Computed values

| Formula | Space group | Case | Functional | Theoretical band gap Eg [eV] | experiment |
|---|---|---|---|---|---|
| Cs3IrF6 | C2/m | (0 1 0) slab, 6.4 Å thick layer | HSE06 | 3.14 | - |
| Mn3Re3Cd2Ge4 | Cmmm | - | HISS | 0.00 | - |
| Y2PtAl | P4/mmm | - | r2SCAN | 0.00 | - |
| ZrTiSe4 | C2/m | two-dimensional crystal, 2 ML | HSE06+D3(BJ) | 0.51 | - |
| Mn2Co3Al | Cmmm | (1 0 0) slab, 7.9 Å thick layer | r²SCAN+rVV10 | 0.00 | - |
| PdAuSb2 | P-3m1 | (10-10) slab, 3.7 Å thick layer | r2SCAN | 0.00 | - |
| SnPbO3 | R-3 | - | HSE06 | 4.11 | SnPbO3 (Fd-3m): band gap = 2.8 eV (powder, UV-vis diffuse reflectance) |
| ZnSiAsP | I212121 | - | WC | 1.02 | - |
| InAl3P2As2 | Cm | - | r²SCAN+D3(BJ) | 1.82 | - |
| CdZn2STe2 | Cm | - | vdW-DF-C09 | 0.68 | - |
| LiYS2 | I41/amd | - | WC | 1.82 | - |
| Au3Sn2Bi2 | C2/m | (110) surface, 8.1 Å film | HSE06 | 0.00 | - |
| Fe2NiB | Pnma | (0 1 0) slab, 9.8 Å thick layer | LDA | 0.00 | - |
| Hf3Ir3Co3AlIn2 | Imm2 | - | r2SCAN | 0.00 | - |
| Ca2Au6Sb | P-3m1 | (10-10) slab, 16.5 Å thick layer | PBEsol | 0.00 | - |
| Ag4CoIr3Te8 | R-3m | - | HSE06 | 0.52 | - |